DFT results

compound, symmetry, case, expt., method, remark, result
trigonal Cd6Zn2SSe7, P3m1, +1.5% equibiaxial strain in (0001), -, HSE06, -, calculated band gap E_g 1.6 eV
Nb2Os, P-3m1, -, -, r²SCAN, without LO-TO splitting, highest Γ-point phonon frequency 251 cm⁻¹
tetragonal AgAlSiS4, I-4, -0.5% equibiaxial strain in (001), -, N12, without LO-TO splitting, highest Γ-point phonon frequency 532 cm⁻¹
chalcopyrite LiInS2, I-42d, -, "LiInS2 (Pna21): highest zone-centre phonon = 400 cm⁻¹ (at room temperature, by infrared reflectivity, on a single crystal)", PET-OMAD-S (machine-learned potential), without LO-TO splitting, highest Γ-point phonon frequency 376 cm⁻¹
cubic ZrPtSn, F-43m, "ε_[001] = +3%, uniaxial", -, PBEsol, -, average volume per atom 21 Å³/atom
tetragonal SnGeSeTe, P4mm, at p = 1.5 GPa, -, PBEsol, -, average volume per atom 26 Å³/atom
wolframite NiWO4, -, +3% equibiaxial strain in (100), "unstrained NiWO4 (wolframite, P2/c): band gap = 2.97 eV", r2SCAN+rVV10, not the ground state, calculated band gap E_g 1.9 eV
tetragonal Hf3NbC2N2, P4/mmm, -, -, r²SCAN, -, calculated band gap E_g 0.0 eV